Calculated properties

r2SCAN+D3(BJ)-ATM+SOC run on GaV2C MAX phase, (0001) biaxial strain, ε = +1% finished: mean atomic volume = 11.8 Å^3/atom
OFR2 run on orthorhombic In3Al3P2N3Sb [#25] finished: mean atomic volume = 18.2 Å^3/atom
SevenNet-l3i5 (machine-learned potential) run on HfCrIr6 [P4/mmm] finished: C44 = 177.9 GPa, Poisson's ratio ν_H in the Hill approximation = 0.303, polycrystalline longitudinal sound velocity = 4.936 km/s, v_t (polycrystal) = 2.622 km/s, Debye temperature Θ_D from the average sound velocity = 355.7 K
HSE06+D3 run on hexagonal MoW2Se6 [#187], at p = 0.5 GPa finished: calculated min. direct gap = 1.798 eV
r2SCAN+D3(BJ) run on triclinic C6H11NO2 [#2], uniaxial strain ε = +1.5% along [010] finished: unit-cell parameter a = 5.047 Å, lattice parameter b = 6.434 Å, lattice parameter c = 10.78 Å, mass per unit volume = 1.406 g/cm3, average nearest-neighbor distance ⟨d_NN⟩ = 1.106 Å, smallest first-neighbour distance of oxygen = 1.257 Å; vs observed: C6H11NO2 (P-1): a = 5.123, b = 6.374, c = 10.931 Å (293 K, X-ray diffraction, on the paper's own axes)
DFT-PBEsol run on orthorhombic ordered Si2.5Ge0.5C2 [#44], uniaxial strain ε = +1% along [100] finished: mean atomic volume = 11.9 Å^3/atom
DFT-PBEsol run on rhombohedral GaMn2VO6 [#146], (0001) biaxial strain, ε = +0.8% finished: DOS near E_F (about ±0.2 eV) = 0.385 states/eV per atom, DOS spin polarization near E_F = 99.47 %, maximum site-projected spin moment = 3.561 Bohr magnetons, strain energy per atom = 1.153 meV per atom, mean in-plane stress σ_∥ (positive = tensile) = 2.734 GPa
PET-OMat-S (machine-learned potential) run on monoclinic GeTa2Se4 [#12] finished: E_f = -0.60 eV per atom